Calculated properties

[PBEsol+D3] CN2OSe2 (P212121): calculated band gap = 1.20 eV
[rVV10] C2H6Hg (P2_1/c), pressure: 2 GPa: calculated band gap = 3.55 eV
[MS-PBEl] Rh2Pt5 (C2/m), +2% uniaxial strain along [100], other dimensions held: calculated band gap = 0.00 eV
[HISS] TaW3Cu2 (Cmmm), +1.5% uniaxial strain along [010]: calculated band gap = 0.00 eV
[HSE] BaSr2Ti3O9 (P-3m1): calculated band gap = 3.26 eV
[LDA] zinc-blende CdS, +1% [110] uniaxial strain: calculated band gap = 0.92 eV; vs expt.: unstrained CdS (cubic, F-43m): band gap 2.5 eV (298 K)
[HSE] W, -2.25% axial strain along [111] at fixed cross-section: calculated band gap = 0.00 eV; vs expt.: unstrained W (Im-3m): band gap 0 eV (a metal, no gap)
[vdW-DF] HfSn2SSe5 (P3m1), +1.5% axial strain along [1-100] at fixed cross-section: calculated band gap = 0.76 eV
[GGA-PBEsol] GdRu2Si2 (I4/mmm): calculated band gap = 0.00 eV
[GGA-PBEsol] Au2ZnSnS4 (I-42m), fixed Ag2ZnSnS4 cell: calculated band gap = 0.00 eV
[LDA] NaSbS2 (C2/m), +1.5% biaxial strain in the (001) plane: calculated band gap = 0.30 eV; vs expt.: NaSbS2 (C2/c): optical gap 1.73 eV (at room temperature, by diffuse reflectance, on a powder)
[HSE] Au5Al2 (I4/mmm), pressure: 2.5 GPa (remark: doubtful: it relaxed to a cell whose proportions differ from the given one's by over 8%): calculated band gap = 0.00 eV; vs expt.: Au5Al2 (orthorhombic) at ambient pressure: band gap 0 eV (metallic, no gap)